We ran DFT (PBEsol) on B2 TiRu in Pm-3m and found that its cell volume per atom is 14.2 A^3/atom. Measurements on it find a volume of 14.47 Å³/atom (diffraction).
When YScAl2N4 in Cmmm, #65 (at a pressure of 4 GPa) is calculated with DFT (PBE), the cell volume per atom is 11.0 A^3/atom.
We ran SevenNet-l3i5 (machine-learned potential) on Re2B in I4/mcm, #140 and found that its cell volume per atom is 11.6 A^3/atom.
We ran DFT-LDA on L12 Pt3Al and found that its cell volume per atom is 14.2 A^3/atom.
We ran MACE-MPA-0 (machine-learned potential) on CoNiF4 in Cmmm, #65 ((001)-plane biaxial strain: +2.4%) and found that its cell volume per atom is 12.2 A^3/atom.
We ran PBE+D4 on As2Se3 in C2/m and found that its cell volume per atom is 23.1 A^3/atom. When it is measured, the volume is 23.13 Å³/atom (diffraction).
When ScCu2GaO4 in P312, #149 ((0001)-plane biaxial strain: +3%) is calculated with PET-OMAD-S (machine-learned potential), the cell volume per atom is 12.3 A^3/atom.
When Al3In in I4/mmm (+2% biaxial strain in the (001) plane) is calculated with DFT (r2SCAN) (remark: doubtful: the k-mesh, or the interpolation on it, may be too coarse), the cell volume per atom is 18.8 A^3/atom.
We ran DFT (PBE) on Li6CuCl8 in Fm-3m, #225 and found that its cell volume per atom is 18.1 A^3/atom.
We ran PET-OMat-S (machine-learned potential) on Mo3Mn3IrPt in Pm, #6 ((001)-plane biaxial strain: +3%) and found that its cell volume per atom is 14.3 A^3/atom.
When wurtzite zinc(II) oxide is calculated with PBE+D3(BJ), the cell volume per atom is 12.1 A^3/atom. When it is measured, the volume is 11.90 Å³/atom (298 K, diffraction).
When ordered Pt3Sn0.5Si0.5 in P4/mmm, #123 (at a pressure of 1.5 GPa) is calculated with DFT (PBEsol), the cell volume per atom is 15.2 A^3/atom.
When K2CoI4 in P2_1/m, #11 ((001)-plane biaxial strain: +0.8%) is calculated with SevenNet-l3i5 (machine-learned potential), the cell volume per atom is 43.6 A^3/atom.
We ran DFT (r2SCAN) on olivine magnesium orthosilicate (at a pressure of 2.5 GPa) and found that its cell volume per atom is 10.1 A^3/atom. When Mg2SiO4 (Pnma) at ambient pressure is measured, the volume is 10.34 Å³/atom (diffraction).
When anti-Ruddlesden–Popper Ca4Bi2O is calculated with DFT-LDA, the cell volume per atom is 24.9 A^3/atom.
When GaAlWO6 in P-42_1m, #113 ((001)-plane biaxial strain: +1%) is calculated with DFT (PBE), the cell volume per atom is 10.5 A^3/atom.